DFT results

Crystal & Symmetry & Case & Functional & Remark & Result & experimental value \\
\hline
wurtzite SiGe & P63mc & -4.5% uniaxial strain along [11-20], other dimensions held & PBE & without LO-TO splitting & highest-frequency Γ mode without LO–TO splitting 417 cm⁻¹ & Si0.5Ge0.5 (diamond-type random alloy, Fd-3m): highest zone-centre phonon 490 cm⁻¹ (film, 300 K, Raman scattering) \\
Ge2SSe & R-3m & - & LDA & - & heat of formation -0.3 eV/atom & - \\
PtPdSi & I-4m2 & - & MACE-MPA-0 (machine-learned potential) & doubtful & heat of formation -0.7 eV/atom & - \\
WMoSi$_4$ & No. 12 & -3% biaxial strain in the (001) plane & PBEsol & - & electronic density of states near the Fermi level (within about 0.2 eV) 0.096 states/eV per atom; total energy per atom referenced to zero strain 43.01 meV atom⁻¹; mean in-plane stress σ$_∥$ (positive = tensile) -17.91 GPa & - \\
InGaS$_2$ & No. 160 & - & HSE06@PBE & - & theoretical band-gap energy 1.6 eV & - \\
trigonal W-Mo-Ir-Al compound WMoIr₃Al₇ & P312 & - & PBE & - & electronic density of states near the Fermi level (within about 0.4 eV) 0.630 states/eV per atom & - \\
K$_3$Re$_2$OBr$_{10}$ & No. 139 & - & LDA & - & total magnetic moment per atom 0.1 μB per atom & - \\
MoGe & No. 198 & - & PBEsol & - & heat of formation -0.2 eV/atom & - \\
half-Heusler TiCoSb & No. 216 & +1.2% uniaxial strain along [110] & GW (G0W0 from PBE) & - & theoretical band-gap energy 1.4 eV & - \\
Sr$_4$Te$_3$Se & No. 221 & - & PBEsol & - & ρ 4.875 g/cm^3; mean nearest-neighbor separation 3.258 Å; lattice constant a 6.516 Å; mean Sr-site bond distance (CN = 6) 3.258 Å & - \\
Ga$_4$Al$_3$As$_6$Bi & No. 119 & - & MACE-MPA-0 (machine-learned potential) & - & elastic stiffness constant C$_{44}$ 37.05 GPa; Hill-averaged Poisson ratio 0.310; polycrystalline longitudinal sound velocity 4.495 km s⁻¹; speed of sound (shear waves, polycrystal) 2.359 km s⁻¹; Debye temperature derived from elastic moduli 269.4 K & - \\
HfSiO$_4$ & No. 65 & - & HSE06 & - & theoretical band-gap energy 3.6 eV & HfSiO4 (amorphous): band gap 6.0 eV \\
CdCu3S4 & P3m1 & - & SevenNet-0 (machine-learned potential) & - & heat of formation -0.2 eV/atom & - \\
SnSiSSe$_3$ & No. 156 & - & r2SCAN+D3(BJ) & - & average electron effective mass 0.36 m_e & - \\
Ba$_2$HfMnO$_6$ & No. 123 & - & HSE06 & not the ground state & total magnetic moment per atom 0.3 μB per atom & - \\
AlRuO$_3$ & No. 221 & - & PBE & not the ground state & heat of formation -1.1 eV/atom & - \\
H$_2$CdTiO$_4$ & No. 6 & - & mBJ & - & theoretical band-gap energy 3.5 eV & - \\
SnSSe & P3m1 & - & r2SCAN+D3(BJ) & - & atomic volume 25 Å³/atom & - \\
CuAu-ordered AgInSe$_2$ & - & - & PBEsol & without LO-TO splitting & highest-frequency Γ mode without LO–TO splitting 204 cm⁻¹ & AgInSe2 (I-42d): highest zone-centre phonon 219 cm⁻¹ (single crystal, polarised far-infrared reflectivity at room temperature) \\
PbAl2B2O7 & R32 & - & SevenNet-l3i5 (machine-learned potential) & - & compression modulus 95 GPa & - \\
SbFeO$_3$ & No. 161 & no spin & PBE+U & - & electronic density of states near the Fermi level (within about 0.2 eV) 0.558 states/eV per atom & - \\
TaRhCu2 & P4/mmm & - & SevenNet-0 (machine-learned potential) & - & lowest zone-centre optic mode frequency (negative when imaginary) 96.75 cm⁻¹ & - \\
PdTaNbS$_6$ & - & 2D sheet & PW91 & - & electronic density of states near the Fermi level (within about 0.2 eV) 0.166 states/eV per atom & - \\
Zn$_4$SSe$_3$ & No. 160 & - & MACE-MPA-0+D3(BJ) (machine-learned potential) & without LO-TO splitting & highest-frequency Γ mode without LO–TO splitting 317 cm⁻¹ & - \\